Task: estimate the AM05 result for an arsenic substitutional on silicon (10-fold site) in rhombohedral cobalt gold silicide Co₂AuSi₄ [No. 166] (sublattice concentration 1/16).
Answer: density of states within about 0.4 eV of the Fermi level 0.381 states/eV per atom

Task: estimate the DFT-PBEsol result for a selenium substitutional on antimony in rhombohedral strontium calcium antimonide SrCa₈Sb₆ [No. 148] (sublattice concentration 1/12).
Answer: lattice constant a 8.958 Å, lattice constant c 21.05 Å, mean distance from the doped site to its 7 nearest neighbours 3.201 Å and change in volume per atom -1.551 %

Q: What does r2SCAN+rVV10 give for tetragonal vanadium tungsten germanide VWGe₄ [No. 123]?
A: The density of states within about 0.2 eV of the Fermi level is 0.354 states/eV per atom.

Q: What does DFT-PBEsol give for the (110) surface of Ni7Zn3 [C2/m] (10.3 Å film)?
A: The mean distance to the nearest neighbour is 2.406 Å, the distance between the film's outermost nuclei is 9.315 Å and the shortest distance between two atoms is 2.338 Å.

Task: estimate the r2SCAN+D3(BJ) result for tetragonal PdIn₂ intermetallic [No. 140].
Answer: volume 20.1 Å³ per atom

Task: estimate the DFT-PBEsol result for a slab cut parallel to the (110) plane of Sc₂FePt intermetallic (~11 Å thick, outermost Fe replaced by Ru).
Answer: work function 4.12 eV

Q: What does WC give for orthorhombic Ga₄InP₂N₂Sb [No. 44]?
A: The density of states within about 0.4 eV of the Fermi level is 0.171 states/eV per atom.

Q: What does DFT-HSE06 give for the (110) surface of V2Ir3Al [P4/mmm] (7.9 Å film)?
A: The work function is 4.88 eV.

Q: What does rev-vdW-DF2 give for a phosphorus substitutional on oxygen (site 2 of 4) in orthorhombic scandium tantalum oxide ScTaO₄ [No. 31] (sublattice concentration 1/16) (remark: doubtful)?
A: The computed widest gap near the Fermi level is 1.205 eV.

Q: What does DFT-HSE06 give for a neutral Sc-on-In antisite (site 3 of 3) in Sc2In3Ga3N8 [P3m1] (48-atom cell)?
A: The mean outward shift of the defect site's first shell of neighbours is -0.047 Å and the largest shift of a host atom is 0.061 Å.

Q: What does HISS give for Sr2ZnNBi [P21/m]?
A: The mean electron mass is 0.12 electron masses.

Q: What does DFT-PBEsol give for a neutral missing palladium atom in tetragonal Pt₂PdZn₄ intermetallic [No. 139] (28-atom simulation cell)?
A: The density of states within about 0.4 eV of the Fermi level is 0.269 states/eV per atom.

Q: What does PET-OMat-S (machine-learned potential) give for Sc3Rh4Cu [R-3m]?
A: The lowest optical phonon at the zone centre (negative if imaginary) is 92.75 cm⁻¹.

Q: What does PET-OMat-S (machine-learned potential) give for monoclinic Co₂PtNi₆ intermetallic [No. 12]?
A: The bulk modulus is 191 GPa.

Task: estimate the DFT-PBEsol result for a neutral phosphorus interstitial in hexagonal Ba₃Sb₂P [No. 189] (36-atom simulation cell).
Answer: computed gap between filled and empty levels 0.000 eV

Q: What does DFT-PBEsol give for monoclinic tin selenide SnSe₃ [No. 11]?
A: The energy of formation is -0.17 eV per atom.

Task: estimate the DFT-PBEsol result for Ruddlesden-Popper SnBa₂O₄.
Answer: volume 16.2 Å³ per atom
As measured, it has a volume of 16.17 Å³/atom (diffraction).

Task: estimate the DFT-PBEsol result for the (1 1 0) face of tetragonal Au₅Cu intermetallic [No. 123] (film thickness 6.1 Å).
Answer: work function 5.19 eV

Q: What does DFT-PBEsol give for orthorhombic InAu₃Sn intermetallic [No. 59]?
A: The density of states within about 0.2 eV of the Fermi level is 0.447 states/eV per atom.

Task: estimate the DFT-PBEsol result for the (1 1 0) face of monoclinic FePdNi₄ intermetallic [No. 12] (film thickness 9.6 Å).
Answer: net moment 0.97 μB per atom

Task: estimate the BEEF-vdW result for CoPt9Sn2 [P4/mmm] (remark: not the ground state).
Answer: density of states within about 0.4 eV of the Fermi level 0.805 states/eV per atom, spin polarisation near the Fermi level -29.85 % and largest spin moment on one atom 2.210 μB

Task: estimate the DFT-HSE06 result for the (112̄0) face of rhombohedral titanium chromium nitride Ti₃CrN₄ [No. 166] (film thickness 7.4 Å).
Answer: computed band gap 0.00 eV

Q: What does PET-OMat-S (machine-learned potential) give for a neutral missing selenium atom (next to 3 In and 3 Sb) in a sheet of InSbSe₃ (20-atom simulation cell, with respect to the elemental phases)?
A: The defect formation energy is 1.54 eV.

Q: What does DFT-PBEsol give for monoclinic iron cobalt boride Fe₅Co₃B₈ [No. 8]?
A: The lattice constant a is 10.39 Å, the lattice constant b is 6.006 Å and the lattice constant c is 3.915 Å.